How well do first-principles methods describe C12H24MnN6O2S4 (P21/c)?

### Volume
| source | value | notes |
|---|---|---|
| expt. | 10.80 Å³/atom | 200 K, diffraction |
| rVV10 | 10.4 Å³/atom | calculated |
| MACE-MPA-0+D3(BJ) (machine-learned potential) | 11.7 Å³/atom | calculated |
| r2SCAN+rVV10 | 10.29 Å³/atom | calculated |
| r2SCAN+D3(BJ) | 10.34 Å³/atom | calculated |